Computed values

PBEsol predicts that Cd4Te3Se (R3m) has a mean atomic volume of 26.0 A^3/atom.
PBE predicts that Ti3W3ZrHfSi8 (Pmm2) (-1.2% isotropic strain within the (001) plane) has a lattice parameter along the a axis of 3.099 Å, a lattice constant b of 7.978 Å, a lattice constant c of 10.08 Å, a ρ of 7.923 g/cm³, an average distance from each atom to its closest neighbor of 2.606 Å and a smallest first-neighbour distance of zirconium of 2.735 Å.
PBE predicts that RuHfB (P-62m) (remark: doubtful: it includes the strain energy of another functional's geometry) has an enthalpy of formation of -0.73 eV/atom.
AM05 predicts that Bi2Sn6AuPd (C2) has a DOS within ~0.2 eV of E_F of 0.448 states/eV per atom.
PBE gives pyrite-type RhSe2 (remark: without LO-TO splitting) a highest optical phonon frequency at Γ of 216 cm^-1.
PBE+D3(BJ) predicts that Cd3MgSe4 (Cmmm) has a calculated electronic band gap of 0.00 eV.
PBE predicts that Ca3F2Br4 (I4/mmm) has an enthalpy of formation of -2.60 eV/atom.
PBE gives NiAuSi4 (P4/mmm) (at 1.5 GPa) (remark: doubtful) a DOS within ~0.2 eV of E_F of 0.384 states/eV per atom.
PBE predicts that PdTeSe (C2/m) (+1.5% uniaxial strain along [010]) has a DOS within ~0.2 eV of E_F of 0.458 states/eV per atom, an energy relative to the unstrained structure of 1.192 meV per atom and a longitudinal stress in uniaxial tension (+) or compression (−) of 1.134 GPa.
PBEsol predicts that HfTiN (Cmmm) (+3% biaxial strain in the (001) plane) has a mean atomic volume of 14.2 A^3/atom.
PBE predicts that Nb2TaHfN4 (P2/m) (at 2.5 GPa) has a DOS within ~0.2 eV of E_F of 0.401 states/eV per atom.
r2SCAN gives SnGeSi2O8 (Pm) (uniaxially strained by +0.8% along [001]) a longest Sn–X distance (X = first-shell neighbor) of 2.086 Å and a mean transverse normal strain of -0.268 %.
PBE predicts that MoCo2Ni (Pmm2) (on the lattice of MnCo2Ni) has a total magnetic moment per atom of 0.44 μB/atom.
PBE gives SbNbTe4 (P-6m2) a DOS within ~0.2 eV of E_F of 0.741 states/eV per atom.
HSE06 predicts that MnTe (Fm-3m) ((111)-plane biaxial strain: +1.5%, cell clamped out of plane) (remark: not the ground state; doubtful: the k-mesh, or the interpolation on it, may be too coarse) has a total magnetic moment per atom of 2.48 μB/atom.
PBEsol gives W3CrO12 (P4) a ρ of 6.293 g/cm³, an average distance from each atom to its closest neighbor of 1.781 Å, a lattice parameter along the a axis of 5.152 Å, a lattice constant c of 7.909 Å and an average Cr-site bond length (5 nearest neighbors) of 1.758 Å.
PBE predicts that WSnO5 (I4mm) (remark: doubtful) has an electron effective mass of 1.40 m_e.
LDA predicts that AlGaIn2Se6 (P-6m2) has a mean atomic volume of 23.8 A^3/atom.
MACE-MPA-0 (machine-learned potential) predicts that CdGeCO (P3m1) has an enthalpy of formation of 0.28 eV/atom.
PBE gives BaPbV2Se6 (P-6m2) (at 4 GPa) a DOS within ~0.2 eV of E_F of 0.823 states/eV per atom, a spin polarization ratio near the Fermi energy of 72.76 % and a maximum atom-resolved spin moment of 0.812 Bohr magnetons.
PET-MAD-S 1.6 (machine-learned potential) gives Al2GaAsSb2 (P3m1) (+1% isotropic strain within the (11-20) plane) a mean atomic volume of 27.4 A^3/atom.
PBE gives an isolated sheet of NiSe an electron work function of 4.64 eV.
GW (G₀W₀@LDA) gives 1T-SnSe2 (P-3m1) ((0001)-plane biaxial strain: +2%, cell clamped out of plane) a calculated electronic band gap of 0.61 eV. When unstrained SnSe2 (P-3m1) is measured, the band gap is 1.2 eV (300 K, optical absorption).
PBEsol predicts that AgIn (C2/m) (-3.6% biaxial strain in the (001) plane) has a DOS within ~0.2 eV of E_F of 0.289 states/eV per atom, a ⟨v_F⟩ of 12.43 10⁵ m/s, an energy relative to the unstrained structure of 22.14 meV per atom and a mean in-plane stress σ_∥ (positive = tensile) of -5.017 GPa.
r2SCAN gives TaScO4 (I-4m2) (uniaxially strained by -1.5% along [100]) a mean atomic volume of 13.2 A^3/atom.
r2SCAN gives SnTi2PbO6 (P4mm) (+1.5% isotropic strain within the (110) plane) a lattice parameter along the a axis of 5.425 Å, a lattice constant c of 4.605 Å, a ρ of 6.345 g/cm³, an average distance from each atom to its closest neighbor of 1.969 Å, a smallest first-neighbour distance of titanium of 1.729 Å and a longest Ti–X distance (X = first-shell neighbor) of 1.729 Å.
PBE predicts that WMoCo6 (P-6m2) (+2% uniaxial strain along [0001]) has a total magnetic moment per atom of 0.24 μB/atom.
LDA gives hexagonal close-packed La (-0.8% isotropic strain within the (0001) plane) a mean atomic volume of 32.2 A^3/atom. As measured, unstrained La (Fm-3m) has a volume of 37.13 Å³/atom (diffraction).
PBEsol gives HfSc2O5 (Cmc21) (uniaxially strained by -3.6% along [100]) a longest O–X distance (X = first-shell neighbor) of 2.288 Å and a mean transverse normal strain of 1.191 %.
PBE gives Sc3InN4 (P4/mmm) an enthalpy of formation of -1.33 eV/atom.
PBE predicts that Sr2HfTiO6 (I4/m) has an enthalpy of formation of -3.27 eV/atom.
PBE predicts that MoWN2 (Pnnm) (-1.6% isotropic strain within the (001) plane) has a longest Mo–X distance (X = first-shell neighbor) of 2.177 Å and a strain component in the direction normal to (001) of 1.335 %.